crystal & space group & system & functional & result & measured \\
\hline
GaAl3N4 & R3m & - & DD-r2SCANH & computed Eg^dir 5.205 eV & Al0.75Ga0.25N (alloy, wurtzite, P63mc): band gap = 5.25 eV (film, 300 K, deep-UV photoluminescence) \\
Mg3Cd2HgTe6 & Cm & -1.5% uniaxial strain along [100] & HSE06 hybrid DFT & computed Eg^dir 1.781 eV; strain energy per atom 0.985 meV/atom; stress along the uniaxial loading direction (positive for tension) -0.577 GPa & - \\
ordered Cd0.8Hg0.2Te0.4Se0.6 & Cm & - & B1WC & computed Eg^dir 0.589 eV & - \\
GaAl3P2As2 & Amm2 & -1.6% biaxial strain in the (010) plane & optB88-vdW & computed Eg^dir 1.306 eV & - \\
CsLiZrF6 & P312 & +3% biaxial strain in the (0001) plane & evGW0@r2SCAN & computed Eg^dir 11.12 eV & - \\
ZnPo & P63mc & +3% biaxial strain in the (0001) plane, other dimensions held & HSE06 hybrid DFT & computed Eg^dir 0.241 eV; strain energy per atom 16.35 meV/atom; average in-plane stress (tensile positive) 2.895 GPa & - \\
S & P3221 & +4.5% (11-20) biaxial strain & HSE06+D3 & computed Eg^dir 3.069 eV; reciprocal of the direction-averaged inverse hole effective mass 1.450 m0; strain energy per atom 22.33 meV/atom; average in-plane stress (tensile positive) 2.907 GPa & - \\
K2GeBr6 & I4/m & - & HSE06 hybrid DFT & computed Eg^dir 2.219 eV; median of the optical transition energies 8.889 eV & - \\
BaGe3Te4 & Pm & +1.5% biaxial strain in the (100) plane & HSE06 hybrid DFT & computed Eg^dir 0.899 eV & - \\
ordered Ge0.5Si0.5O2 & I41md & (001) plane strained biaxially by +3%, remaining dimensions unchanged & QSGW & computed Eg^dir 6.453 eV & - \\
C2H7NS & Cc & 4.5 GPa & HSE06+D3 & computed Eg^dir 5.477 eV; reciprocal of the direction-averaged inverse hole effective mass 1.101 m0 & - \\
trirutile-type MgTa2O6 & - & -4.5% (001) biaxial strain & r2SCAN meta-GGA & computed Eg^dir 3.738 eV & MgTa2O6 (P42/mnm): optical gap = 4.28 eV (at an unstated temperature, from the absorption edge in transmission, on a single crystal) \\
SbI3Cl8 & P-1 & - & rev-vdW-DF2 & computed Eg^dir 0.826 eV & - \\
Mg4HgPbSe4Te2 & Cm & +3% (010) biaxial strain & DD-RSH-CAM & computed Eg^dir 2.216 eV & - \\
CdZrF6 & P-31c & - & AM05 & computed Eg^dir 6.025 eV & - \\
Al7Sb5As2 & R3m & - & HSE06 hybrid DFT & computed Eg^dir 1.149 eV & - \\
SnCl3Br & Pmn21 & 1 GPa & rev-vdW-DF2 & computed Eg^dir 2.404 eV & - \\
ramsdellite TiO2 & Pnma & - & GW (G0W0@r2SCAN) & computed Eg^dir 4.249 eV & TiO2 (anatase, I41/amd): smallest direct gap = 3.5 eV \\
Bi2S2Se & Immm & - & HSE06 hybrid DFT & computed Eg^dir 1.452 eV & - \\
ordered GaI0.5Br0.5 & C2/m & (001) plane strained biaxially by -2.4%, remaining dimensions unchanged & HSE06+D3 & computed Eg^dir 1.537 eV; strain energy per atom 8.449 meV/atom; average in-plane stress (tensile positive) -1.466 GPa & - \\
K2SrCd2Te4 & C2/m & -2.4% (010) biaxial strain & HSE06 hybrid DFT & computed Eg^dir 1.964 eV; strain energy per atom 5.399 meV/atom; average in-plane stress (tensile positive) -0.946 GPa & - \\
C12H4P2Se2 & P-1 & - & SCAN0 & computed Eg^dir 2.005 eV & - \\
RaSr4O5 & C2/m & - & mBEEF & computed Eg^dir 3.636 eV & - \\
GeCl3 & R-3 & - & HSE06+D3 & computed Eg^dir 4.884 eV & - \\